Calculated properties

We ran r2SCAN on kesterite CZTSe (space group I$\bar{4}$, #82) and found that its lattice parameter a is 5.698 Å and its cell length c is 11.38 Å. When it is measured, a = 5.68, c = 11.36 Å. We ran r2SCAN on a vanadium-for-titanium substitution in monoclinic Cr$_{2}$TiO$_{4}$ (space group C2/c, #15) (1 out of 4) and found that its lattice parameter a is 8.070 Å, its lattice constant b is 8.012 Å, its cell length c is 6.714 Å, its average bond length at the dopant site (4 nearest neighbors) is 1.803 Å and its relative change in mean atomic volume is -0.752 %. When a Cr$_{Fe}$ center in L12 Fe$_{3}$Ge (1 out of 24) is calculated with r2SCAN, the lattice parameter a is 3.659 Å, the average bond length at the dopant site (12 nearest neighbors) is 2.592 Å and the relative change in mean atomic volume is -0.605 %. When hexagonal MgHf$_{4}$InN$_{2}$ (space group P$\bar{6}$m2, #187) is calculated with r2SCAN, the lattice parameter a is 3.234 Å, the cell length c is 15.00 Å, the density is 10.77 g/cc, the average nearest-neighbor distance ⟨d$_{NN}$⟩ is 2.463 Å and the minimum interatomic distance is 2.239 Å. We ran r2SCAN+rVV10 on Ga substituting for Te in InSiTe3 (space group P-31m) (1 in 18) and found that its lattice parameter a is 7.149 Å, its cell length c is 7.092 Å, its average distance from the dopant site to its nearest neighbor is 2.430 Å and its relative change in mean atomic volume is -0.443 %. We ran r2SCAN+D3(BJ) on monoclinic Hf$_{3}$TaS$_{4}$Se$_{4}$ (space group Cm, #8) and found that its lattice parameter a is 25.11 Å, its lattice constant b is 3.613 Å and its cell length c is 6.274 Å. When monoclinic Sr$_{2}$Ru$_{2}$As$_{2}$N (space group C2/m, #12) is calculated with r2SCAN, the lattice parameter a is 11.50 Å, the lattice constant b is 4.020 Å and the cell length c is 7.214 Å. When trigonal ordered Al$_{0.5}$Ga$_{0.5}$N (space group P3m1, #156) is calculated with r2SCAN, the lattice parameter a is 3.145 Å and the cell length c is 5.097 Å. When Lu substituting for Sr in SrCuSb (space group P63/mmc) (12.5% Lu) is calculated with r2SCAN, the lattice parameter a is 4.481 Å, the cell length c is 8.764 Å, the average bond length at the dopant site (12 nearest neighbors) is 3.304 Å and the relative change in mean atomic volume is -2.895 %. We ran r2SCAN on an As$_{Au}$ center in A15 V$_{3}$Au (1 out of 8) and found that its lattice parameter a is 4.824 Å, its average bond length at the dopant site (12 nearest neighbors) is 2.618 Å and its relative change in mean atomic volume is -0.979 %. We ran r2SCAN on Pt substituting for V in Ni3V2O8 (space group Cmce) (1 in 4) and found that its lattice parameter a is 5.855 Å, its lattice constant b is 11.43 Å, its cell length c is 8.289 Å, its average bond length at the dopant site (4 nearest neighbors) is 1.966 Å and its relative change in mean atomic volume is 1.237 %. We ran r2SCAN on monoclinic Au$_{5}$Ag$_{4}$In$_{3}$ (space group Cm, #8) and found that its lattice parameter a is 14.15 Å, its lattice constant b is 3.401 Å and its cell length c is 10.62 Å.